With PET-MAD-S 1.6 (machine-learned potential), we obtain for AuAlSb4O12 (P2/m) (-0.8% biaxial strain in the (010) plane) a strain energy E_s of 0.930 meV/atom and an avg. in-plane stress (+ = tension) of -1.504 GPa.
With DFT-PBE, we obtain for Mg₃Zn₂O₅ (C2/m, no. 12) a calculated lowest direct band-gap energy E_dir of 2.694 eV.
With PET-OMAD-S (machine-learned potential), we obtain for HfSnO₄ (P-4m2, no. 115) (under an applied pressure of 20 GPa) a cell volume per atom of 10.2 Å³/atom.
With optB88-vdW, we obtain for Zn₅S₄Se (I-4m2, no. 119) (+1.2% equibiaxial strain in (001)) a cell volume per atom of 21.3 Å³/atom.
With r2SCAN+rVV10, we obtain for iron monosulfide (P-62c, no. 190) (remark: doubtful: it includes the strain energy of another functional's geometry) a total-energy difference E − E_P63/mmc of -65.19 meV/atom.
Calculations on CuFe₅Se₆ (P-3m1, no. 164) with SevenNet-l3i5 (machine-learned potential) yield a formation energy from the elements of -0.13 eV atom⁻¹.
Calculations on a free-standing 2D crystal of GeSc₂Te₄ (uniaxial ε = +0.8% along the shortest lattice translation) with DFT-HSE06 yield a calculated lowest direct band-gap energy E_dir of 1.665 eV.
Calculations on ZrGe₂SiO₈ (P3, no. 143) with DFT-PBE yield a formation energy from the elements of -2.30 eV atom⁻¹.
With DFT-PBE, we obtain for SnSiSe₄ (C2, no. 5) (-3% equibiaxial strain in (010)) a m_e* of 0.44 m_e.
With DFT-PBEsol, we obtain for 2H-aluminium nitride (uniaxially strained by +2.4% along [0001], zero transverse strain) a wavenumber of the lowest-lying optical phonon at the Brillouin zone centre (negative if imaginary) of 231.2 cm⁻¹, an orientationally averaged electronic relative permittivity ε_r,∞ of 4.621, a static refractive index n(0) averaged over directions of 2.150 and a birefringence n_∥ − n_⊥ relative to the optic axis of 0.062. As measured, unstrained AlN (P63mc) has an electronic permittivity of 4.6. As measured, unstrained AlN (wurtzite, P63mc) has a refractive index of 2.15 (300 K, infrared).
With DFT-PBEsol, we obtain for MnPd2 (Pnma) (+1.5% uniaxial strain along [001], other dimensions held) a density of states within about 0.4 eV of the Fermi energy of 0.551 states/eV per atom, a largest single-site spin moment (m_max) of 3.796 μ_B, a strain energy E_s of 2.624 meV/atom and a uniaxial stress σ (positive in tension) of 4.046 GPa. Experimentally, unstrained MnPd2 (orthorhombic, Pnma) has an ordered moment of 4 μB (powder, for Mn, sample with 32 at% Mn, neutron diffraction).
Calculations on Co₂Pd₃Si₁₀ (I4/mmm, no. 139) (-0.8% equibiaxial strain in (001)) with DFT-r2SCAN yield a density of states within about 0.4 eV of the Fermi energy of 0.253 states/eV per atom, a strain energy E_s of 0.761 meV/atom and an avg. in-plane stress (+ = tension) of -0.818 GPa.
Calculations on TiAl₂ (Cmmm, no. 65) (uniaxial strain ∥ [010]: +1%) with DFT-PBE yield a cell volume per atom of 16.1 Å³/atom. Experimentally, unstrained TiAl2 (Cmmm) has a volume of 16.09 Å³/atom (diffraction).
With DFT-r2SCAN, we obtain for LiRhAl2 (Fm-3m) an elastic stiffness constant C44 of 106.8 GPa, a Poisson's ratio from the Hill-averaged bulk and shear moduli of 0.283, a longitudinal wave speed c_L in a polycrystal of 6.564 km/s, a transverse acoustic velocity v_T in polycrystalline form of 3.610 km/s and a Debye characteristic temperature from elastic data of 503.7 K.
Calculations on Ba₂SnTiO₆ (P4/mmm, no. 123) (-1.5% equibiaxial strain in (110)) with DFT-PBEsol yield a length of lattice vector a of 5.719 Å, a lattice constant c of 4.012 Å, a density ρ of 6.800 g cm⁻³, an average distance from each atom to its closest neighbor of 2.149 Å, a smallest first-neighbour distance of tin of 2.006 Å and a longest center-to-vertex distance in the Sn coordination polyhedron of 2.103 Å.
With r2SCAN+rVV10, we obtain for GaBAsP (R3m) (-0.75% uniaxial strain along [1-100]) a calculated energy band gap of 0.80 eV.
Calculations on Pb₃ZrTi₂O₉ (P4/mmm, no. 123) with PBE0 yield a calculated energy band gap of 3.60 eV.
With PBE0, we obtain for Ga4PAs3 (Pc) (+3% biaxial strain in the (010) plane, other dimensions held) a calculated lowest direct band-gap energy E_dir of 1.782 eV. Experiment gives Ga4PAs3 (alloy, F-43m) a band gap of 1.72 eV (film, photoluminescence).
With DFT-r2SCAN, we obtain for Sr₂SnTiO₆ (I4/m, no. 87) (remark: doubtful: it includes the strain energy of another functional's geometry) a formation energy from the elements of -3.00 eV atom⁻¹.
Calculations on dilithium oxide (Fm-3m, no. 225) (+3.6% equibiaxial strain in (110)) with HSE06+D3(BJ) (remark: doubtful: it includes the strain energy of another functional's geometry) yield a strain energy E_s of 30.42 meV/atom.
Calculations on ScInO3 (R3c) (at 12 GPa) with DFT-PBEsol yield a volume strain ε_V of -5.987 %.
Calculations on K₆RhCrF₁₂ (R-3m, no. 166) with DFT (LDA) yield a magnetic moment per atom of 0.15 μB/atom.
Calculations on Fe₃Sn (Fm-3m, no. 225) (FM) with DFT-PBEsol yield a cell volume per atom of 13.0 Å³/atom. Experiment gives Fe3Sn (P63/mmc) a volume of 13.98 Å³/atom (diffraction).
Calculations on CeNi₄Cd (F-43m, no. 216) with DFT-PBE yield a cell volume per atom of 14.8 Å³/atom. As measured, it has a volume of 14.72 Å³/atom (diffraction).